| compound | symmetry | theory | remark | result | observed |
|---|---|---|---|---|---|
| ZnNi2S4 | Fd-3m, No. 227 | r²SCAN | - | maximum on-site magnetic moment 0.88 Bohr magnetons; μ_0M 0.20 T; absolute spin polarisation at the Fermi level 100 %; energy gain of the FM state over the most stable alternative spin configuration 37 meV per magnetic atom | - |
| Ba7MnNb4V4O24 | C2 | HSE | - | maximum on-site magnetic moment 4.22 Bohr magnetons; μ_0M 0.00 T; energy gain of the FM state over the most stable alternative spin configuration -18 meV per magnetic atom | - |
| Ca23PdZr4O32 | Cmmm, No. 65 | r2SCAN0 | the magnetic order is undecided | maximum on-site magnetic moment 1.39 Bohr magnetons; μ_0M 0.03 T | - |
| MnSn8Ge15O48 | P1, No. 1 | r²SCAN | the magnetic order is undecided | maximum on-site magnetic moment 2.26 Bohr magnetons; μ_0M 0.04 T; energy gain of the FM state over the most stable alternative spin configuration 0.0 meV per magnetic atom | - |
| CoGeAs | P21/c, No. 14 | r²SCAN | the magnetic order is undecided | maximum on-site magnetic moment 0.48 Bohr magnetons; μ_0M 0.00 T; absolute spin polarisation at the Fermi level 0.00 %; energy gain of the FM state over the most stable alternative spin configuration -1 meV per magnetic atom | - |
| CoCu | R-3m, No. 166 | r²SCAN | the magnetic order is undecided | maximum on-site magnetic moment 1.90 Bohr magnetons; μ_0M 0.00 T; absolute spin polarisation at the Fermi level 0.00 %; energy gain of the FM state over the most stable alternative spin configuration -3 meV per magnetic atom | - |
| Cr23C6-type Ni23B6 | - | r²SCAN | - | maximum on-site magnetic moment 1.03 Bohr magnetons; μ_0M 0.00 T; absolute spin polarisation at the Fermi level 0.00 %; energy gain of the FM state over the most stable alternative spin configuration -18 meV per magnetic atom | - |
| Sr2RhO4 | I41/acd, No. 142 | r²SCAN | the magnetic order is undecided | maximum on-site magnetic moment 0.52 Bohr magnetons; μ_0M 0.12 T; absolute spin polarisation at the Fermi level 100 %; energy gain of the FM state over the most stable alternative spin configuration 1 meV per magnetic atom | - |
| Ba3SnN | P63/mmc, No. 194 | r²SCAN | - | maximum on-site magnetic moment 0.41 Bohr magnetons; μ_0M 0.06 T; absolute spin polarisation at the Fermi level 55 %; energy gain of the FM state over the most stable alternative spin configuration 8 meV per magnetic atom | - |
| Ho5PdSb2 | Pnma, No. 62 | r2SCAN+rVV10 | 4f moments left out; the magnetic order is undecided | maximum on-site magnetic moment 0.08 Bohr magnetons; μ_0M 0.05 T; absolute spin polarisation at the Fermi level 6 % | - |
| Ca2Mn3O8 | C2/m, No. 12 | r2SCAN+U | the magnetic order is undecided | maximum on-site magnetic moment 2.64 Bohr magnetons; μ_0M 0.70 T; energy gain of the FM state over the most stable alternative spin configuration 0.0 meV per magnetic atom | ordered moment = 2.5 μB (for Mn, 4 K, neutron powder diffraction) |
| Hf5Al3 | P63/mcm | r2SCAN+rVV10 | the magnetic order is undecided | maximum on-site magnetic moment 0.11 Bohr magnetons; μ_0M 0.04 T; absolute spin polarisation at the Fermi level 3 %; energy gain of the FM state over the most stable alternative spin configuration 3 meV per magnetic atom | - |
| alpha-Na2IrO3 | - | r²SCAN | the magnetic order is undecided | maximum on-site magnetic moment 0.45 Bohr magnetons; μ_0M 0.00 T; absolute spin polarisation at the Fermi level 0.00 %; energy gain of the FM state over the most stable alternative spin configuration -1 meV per magnetic atom | ordered moment = 0.22 μB (for Ir, at a low temperature, by neutron diffraction, on a single crystal) |
| Fe2(CH4N2S)2(NO)4(S2O3) | P-1 | r2SCAN+rVV10 | - | maximum on-site magnetic moment 1.79 Bohr magnetons; μ_0M 0.00 T; energy gain of the FM state over the most stable alternative spin configuration -115 meV per magnetic atom | - |
| TiW | Cmmm, No. 65 | r²SCAN | the magnetic order is undecided | maximum on-site magnetic moment 0.10 Bohr magnetons; absolute spin polarisation at the Fermi level 3 % | - |
| Ba16LaMn7O32 | C2/m | r2SCAN+U | the magnetic order is undecided | maximum on-site magnetic moment 2.68 Bohr magnetons; μ_0M 0.00 T; energy gain of the FM state over the most stable alternative spin configuration -16 meV per magnetic atom | - |
| Ni2Mn3O8 | C2/m, No. 12 | HSE | - | maximum on-site magnetic moment 2.58 Bohr magnetons; μ_0M 0.45 T; energy gain of the FM state over the most stable alternative spin configuration -55 meV per magnetic atom | - |
| Y12Re5C15 | P-62m | r²SCAN | the magnetic order is undecided | maximum on-site magnetic moment 0.02 Bohr magnetons; μ_0M 0.02 T; absolute spin polarisation at the Fermi level 49 % | - |
| Mn3Pt12In | P4/mmm | r²SCAN | - | maximum on-site magnetic moment 4.06 Bohr magnetons; μ_0M 0.66 T; absolute spin polarisation at the Fermi level 20 %; energy gain of the FM state over the most stable alternative spin configuration 9 meV per magnetic atom | - |
| KFeMo2O8 | P-3m1, No. 164 | r2SCAN+U | - | maximum on-site magnetic moment 4.05 Bohr magnetons; μ_0M 0.00 T; energy gain of the FM state over the most stable alternative spin configuration -1 meV per magnetic atom | - |
| Fe3Co6NiGa2 | P-3m1 | r²SCAN | - | maximum on-site magnetic moment 2.98 Bohr magnetons; μ_0M 1.55 T; absolute spin polarisation at the Fermi level 27 %; energy gain of the FM state over the most stable alternative spin configuration 104 meV per magnetic atom | - |
| Fe3Zn5 | Cmmm | r²SCAN | - | maximum on-site magnetic moment 2.69 Bohr magnetons; μ_0M 0.83 T; absolute spin polarisation at the Fermi level 12 %; energy gain of the FM state over the most stable alternative spin configuration 33 meV per magnetic atom | - |
| Mn24GeSi7O32F16 | Cm, No. 8 | r2SCAN+U | - | maximum on-site magnetic moment 4.22 Bohr magnetons; μ_0M 0.00 T; energy gain of the FM state over the most stable alternative spin configuration -23 meV per magnetic atom | - |
| Hf7TaO16 | P1, No. 1 | r2SCAN0 | the magnetic order is undecided | maximum on-site magnetic moment 0.38 Bohr magnetons; μ_0M 0.00 T; energy gain of the FM state over the most stable alternative spin configuration 0.0 meV per magnetic atom | - |
| FeCo4 | I4/m | r²SCAN | - | maximum on-site magnetic moment 2.91 Bohr magnetons; μ_0M 2.12 T; absolute spin polarisation at the Fermi level 62 %; energy gain of the FM state over the most stable alternative spin configuration 210 meV per magnetic atom | Fe0.2Co0.8 (alloy): saturation moment per atom = 1.95 μB |
| Mg7In8ReF40 | P-1, No. 2 | r²SCAN | the magnetic order is undecided | maximum on-site magnetic moment 1.02 Bohr magnetons; μ_0M 0.03 T; absolute spin polarisation at the Fermi level 18 %; energy gain of the FM state over the most stable alternative spin configuration 0.0 meV per magnetic atom | - |
| Th3Ga2 | P4/mbm | r²SCAN | the magnetic order is undecided | maximum on-site magnetic moment 0.23 Bohr magnetons; μ_0M 0.11 T; absolute spin polarisation at the Fermi level 5 %; energy gain of the FM state over the most stable alternative spin configuration 2 meV per magnetic atom | - |
| Fe3Pd2 | I4/mmm, No. 139 | r²SCAN | - | maximum on-site magnetic moment 3.27 Bohr magnetons; μ_0M 1.72 T; absolute spin polarisation at the Fermi level 56 %; energy gain of the FM state over the most stable alternative spin configuration 54 meV per magnetic atom | - |
| Fe3Co2 | I4/mmm, No. 139 | r²SCAN | - | maximum on-site magnetic moment 3.07 Bohr magnetons; μ_0M 2.50 T; absolute spin polarisation at the Fermi level 21 %; energy gain of the FM state over the most stable alternative spin configuration 181 meV per magnetic atom | Co0.4Fe0.6 (alloy): saturation magnetisation = 2.45 T (film, electrodeposited with boron reducer, as deposited) |
| Mn6Ga2N | Fm-3m, No. 225 | r²SCAN | - | maximum on-site magnetic moment 3.14 Bohr magnetons; μ_0M 0.00 T; absolute spin polarisation at the Fermi level 0.00 %; energy gain of the FM state over the most stable alternative spin configuration -126 meV per magnetic atom | - |
| Ce7Rh3 | P63mc | r²SCAN | - | maximum on-site magnetic moment 0.96 Bohr magnetons; μ_0M 0.34 T; absolute spin polarisation at the Fermi level 40 %; energy gain of the FM state over the most stable alternative spin configuration 7 meV per magnetic atom | - |
| GdFe3(BO3)4 | P3121 | r2SCAN+U | - | maximum on-site magnetic moment 6.90 Bohr magnetons; μ_0M 0.00 T; energy gain of the FM state over the most stable alternative spin configuration -17 meV per magnetic atom | - |